DFT results

Q: What does r²SCAN+U give for monoclinic Mn8Ba8O23 (Cm)?
A: The crystallographic density Dx is 5.96 g/cm3 and the signed distance to the hull of all other phases (positive above) is 14 meV atom⁻¹.

Task: estimate the r²SCAN+rVV10 result for orthorhombic CuKSe2 (Pmmm).
Answer: magnetic moment per atom 0.00 μB per atom

Q: What does the RPA on the bulk modulus (on r²SCAN's orbitals) give for Sr2Rh4PtB4 (Fmmm)?
A: The random phase approximation (RPA) bulk modulus B is 166 GPa.

Task: estimate the HSE result for In4AsP3 (Amm2).
Answer: calculated smallest valence-to-conduction band separation at the same k-point 1.04 eV

Q: What does r²SCAN with spin-orbit coupling in second variation give for L10 FeNi (P4/mmm)?
A: The r2SCAN orbital moment on the atom with the largest magnetic moment is 0.041 Bohr magnetons.

Q: What does r²SCAN+U give for rhombohedral Mo7La7O30 (R-3)?
A: The ΔHf is -2.84 eV/atom.

Task: estimate the r²SCAN result for the (101) surface of monoclinic Ga3Fe2Mn (C2/m).
Answer: WF 4.62 eV

Task: estimate the diffusion Monte Carlo on cohesion (with LDA's fixed nodes) result for LiIO3 (Pna21).
Answer: DMC cohesive energy 3.16 eV/atom

Q: What does r²SCAN+rVV10 give for orthorhombic IrRa2O5 (Pnma)?
A: The volume is 15.7 A^3/atom.

Q: What does G₀W₀@r²SCAN give for orthorhombic Al5O9B (Cmc21) (start: r²SCAN)?
A: The smallest vertical quasi-particle gap at the G₀W₀ level with an r²SCAN reference is 8.36 eV and the difference between the direct and fundamental band gaps (G0W0 from r2SCAN) is 0.01 eV.

Q: What does PBEsol+DMFT at 600 K with a fixed double counting give for tetragonal Cu3Ti2 (I4/mmm)?
A: The magnetic-ion character at the poorer band edge in DMFT, set to 0 if gapless or if a wide band determines the gap is 0.00 %.

Task: estimate the DFT-LDA result for Heusler AlAu2Sc.
Answer: crystallographic density Dx 11.54 g/cm3, signed distance to the hull of all other phases (positive above) 8 meV atom⁻¹ and DOS at the Fermi level 0.46 per eV per atom

Q: What does r²SCAN+U give for RbFeIO6 (P312)?
A: The crystallographic density Dx is 4.18 g/cm3 and the signed distance to the hull of all other phases (positive above) is 52 meV atom⁻¹.

Task: estimate the r²SCAN+U result for orthorhombic CoBa2O4 (Pnma).
Answer: volume 16.8 A^3/atom
In experiments on it, the volume is 16.52 Å³/atom (diffraction).

Q: What does r²SCAN give for the (111) surface of cubic scandium sesquioxide?
A: The ionization energy is 6.37 eV.

Q: What does r²SCAN give for the (001) surface of orthorhombic Ga6Cr2Zr3 (Pmmn)?
A: The WF is 3.85 eV.

Task: estimate the r²SCAN+rVV10 result for AgBi2F12 (P-1).
Answer: volume 14.2 A^3/atom
Experimentally, it has a volume of 15.20 Å³/atom (diffraction).

Q: What does HSE give for orthorhombic BiCaLi (Pnma)?
A: The magnetic moment per atom is 0.00 μB per atom.

Task: estimate the HSE result for monoclinic Mg2BaSi2O7 (C2/c).
Answer: calculated smallest valence-to-conduction band separation at the same k-point 6.57 eV and calculated Eg (with SOC) 6.47 eV

Q: What does r²SCAN give for monoclinic MnCu4Se4 (C2/m)?
A: The crystallographic density Dx is 6.32 g/cm3, the signed distance to the hull of all other phases (positive above) is 116 meV atom⁻¹, the cohesive energy of the solid is 3.46 eV/atom and the DOS at the Fermi level is 0.29 per eV per atom.

Q: What does r²SCAN give for orthorhombic CdLaCsTe3 (Cmcm)?
A: The shear modulus is 9 GPa and the Young's modulus E is 23 GPa.

Q: What does r²SCAN+rVV10 give for the (110) surface of tetragonal SnCaSe2 (P4/mmm)?
A: The γ_surf is 0.46 J m⁻².

Q: What does HSE give for tetragonal BeMgSe2 (I-42d)?
A: The calculated band gap Eg is 3.62 eV.

Q: What does r²SCAN give for the (103) surface of ThMoC2 (Pnma)?
A: The γ_surf is 1.87 J m⁻².

Q: What does HSE give for orthorhombic ordered Na0.8Li0.2F (Immm)?
A: The calculated band gap Eg is 8.87 eV.

Task: estimate the r²SCAN+rVV10 result for the (01-15) surface of rhombohedral silicon monotelluride (R3m).
Answer: γ_surf 0.39 J m⁻²

Q: What does r²SCAN give for double perovskite OsLa2NaO6?
A: The calculated band gap Eg is 1.43 eV.

Q: What does HSEsol give for tetragonal Ga2SiTe (I-42d)?
A: The ΔHf is -0.19 eV/atom.

Task: estimate the G₀W₀@r²SCAN, before the exciton result for Zn5SeS4 (I-4m2).
Answer: calculated G0W0 band gap without excitonic effects 3.27 eV

Q: What does r²SCAN give for hexagonal PtLa2Si3 (P6/mmm)?
A: The ΔHf is -1.10 eV/atom.

Task: estimate the r²SCAN+rVV10 result for Cu2CdSnTe2Se2 (C2).
Answer: ΔHf -0.33 eV/atom

Q: What does a learned potential, harmonic, on a structure that the potential relaxed and DFT didn't give for Be3N2 (Ia-3)?
A: The lowest Γ-point optical phonon frequency from a machine-learned potential (negative if imaginary) is 402 cm-1, the highest zone-centre mode wavenumber from an ML force field neglecting LO/TO splitting is 1018 cm-1, the lowest cell-doubling zone-boundary phonon frequency (MLIP, imaginary modes shown as negative) is 232 cm-1, the MLIP minimum phonon frequency ω_min (negative if imaginary, otherwise 0) is 0 cm-1, the maximum phonon frequency (machine-learning potential) is 1115 cm-1 and the ⟨ωph⟩ (ML potential) is 645 cm-1.